DFT results

Within HSE06@PBE, LaAs3O8 [Cm] is found to have a calculated band gap Eg of 3.7 eV. Within DFT-PBEsol, Cr₄GaAlC₂ [P-6m2, #187] ((0001) plane strained biaxially by -1%) is found to have an electronic DOS in a window of about ±0.2 eV centered on the Fermi energy of 0.803 states/eV per atom. Within PET-OMAD-S (machine-learned potential), TaSi5Ge6 [C2] is found to have an E_f of 0.3 eV per atom. hcp palladium [P6₃/mmc, #194] was studied in EAM (force field), where its V/N equals 15 Å3/atom. Experiment gives Pd (Fm-3m) a volume of 14.71 Å³/atom (diffraction).